[r2SCAN] tetragonal Al2BeN4Si (I-42m): computed largest energy gap near the Fermi level = 4.041 eV, computed gap between the highest occupied and lowest unoccupied levels = 4.041 eV
[HSE06] orthorhombic CdGa2O4 (Ama2), chlorine substituting for oxygen (ClO) (site 1 of 3), 1 of 24 replaced: computed largest energy gap near the Fermi level = 2.636 eV, computed gap between the highest occupied and lowest unoccupied levels = 0.000 eV [measured: undoped CdGa2O4 (Fd-3m): band gap = 3.5 eV (powder, diffuse reflectance)]